Computed values

ordered Cd0.4Zn0.6S (space group C2, monoclinic), (100) slab, 13.2 Å thick film
functional: HISS
calculated band-gap energy: 2.60 eV

TaCo6Ge6 (space group P6/mmm, hexagonal), (10-11) slab, 3.7 Å thick film
functional: DFT-r2SCAN
calculated band-gap energy: 0.00 eV

Mg2Au3Ag3Hg (space group Cm)
functional: r²SCAN-L
calculated band-gap energy: 0.00 eV

La2OS2 (space group Cmc21, orthorhombic), (010) slab, 7.6 Å thick film
functional: HISS+SOC
calculated band-gap energy: 3.37 eV

Ag3CuAl3 (space group I4mm, tetragonal), (110) slab, 10.5 Å thick film
functional: DFT-HSE06
calculated band-gap energy: 0.00 eV

Mo2RhNi (space group Pmmm, orthorhombic)
functional: vdW-DF-cx
calculated band-gap energy: 0.00 eV

Ir2Cu3Al3 (space group P3m1), (11-20) surface, 10.4 Å film
functional: HISS
calculated band-gap energy: 0.00 eV

Bi2Te3 (space group R3m, rhombohedral)
functional: HSE06+D3
calculated band-gap energy: 0.71 eV
experiment: Bi2Te3 (rhombohedral tetradymite, R-3m): band gap = 0.15 eV (spectroscopy)

BaCaSn (space group Pnma, orthorhombic), (001) slab, 9.6 Å thick film
functional: PBEsol+D3(BJ)
calculated band-gap energy: 0.61 eV

Ca3Zn2Ge4 (space group C2/m)
functional: SG4
calculated band-gap energy: 0.00 eV

Pb3SnSe4, thin (110)-oriented layer, ~12 Å thick ({100} of the parent cubic lattice), outermost Sn replaced by Cd
functional: DFT-PBEsol
calculated band-gap energy: 0.48 eV

PtPd6Au2 (space group C2/m, monoclinic), (100) slab, 4.2 Å thick film
functional: DFT-HSE06
calculated band-gap energy: 0.00 eV